First-principles data

LaBO3 [Pnma], (010) surface, against: GaN by r2SCAN → semilocal ionisation energy 7.12 eV, semilocal electron affinity 1.87 eV, barrier for electrons from GaN without a hybrid 1.74 eV, barrier for holes from GaN without a hybrid 1.15 eV, limiting barrier from GaN without a hybrid 1.15 eV
VAl31Bi16Sb16 [C2] by r2SCAN+rVV10 → density 5.26 g/cm³, energy above competing phases 55 meV/atom, cohesive energy 3.31 eV/atom
In5P3Te3 [Pmm2] by the study of doping limits (r2SCAN+rVV10, against HSE06's band edges) → n-type doping limit below the conduction-band bottom -0.27 eV, p-type doping limit above the valence-band top -0.44 eV
AlB2-type tantalum diboride by r2SCAN → shear modulus 210 GPa, Young's modulus 516 GPa [expt.: shear modulus = 228 GPa (powder), Young's modulus = 550 GPa]
CoNi3Ge4 [P21/m] by r2SCAN → bulk modulus 157 GPa
LaEuMg4 [F-43m] by r2SCAN+rVV10 → energy of formation -0.13 eV per atom
SrLaMgTaO6 [Pc] by r2SCAN → share of the equilibrium shape on its main form of face 21 %
rhombohedral Bi2Te3 [R-3m] by the RPA on parting layers (on PBEsol's orbitals, with r2SCAN+D4's spacing and relaxation) → exfoliation energy by the RPA 19.5 meV/Å²
MnFeAs(11-21) surface [P-62m] by r2SCAN → surface energy 0.90 J/m²
Li2SnS3 [C2/c] by r2SCAN+rVV10 → shear modulus 36 GPa, Young's modulus 86 GPa
VSe5 [P-1] by r2SCAN+rVV10 → energy of formation -0.31 eV per atom
pyrope (Mg3Al2Si3O12) by r2SCAN → shear modulus 94 GPa, Young's modulus 239 GPa [expt.: shear modulus = 90 GPa (garnet, 298 K)]
Pr2Pt6Ga [C2/m] by r2SCAN → energy of formation -1.00 eV per atom
LuCuSi(10-12) surface [P63/mmc] by r2SCAN → adsorption energy of H by r2SCAN -1.16 eV, adsorption energy of CH3 by r2SCAN -0.39 eV, adsorption energy of H less that of CH3 by r2SCAN -0.78 eV
strontium nitrate [Pa-3] by r2SCAN → depth of the self-trapped electron's level 3.68 eV, electron self-trapping energy 1.58 eV, self-trapping energy of an electron on a metal or metalloid 0.00 eV
Sc4TaN5 [C2/m], (31-2) surface by the study of adsorption in HSE06 (starting from r2SCAN's structures) → adsorption energy of O by HSE06 -1.097 eV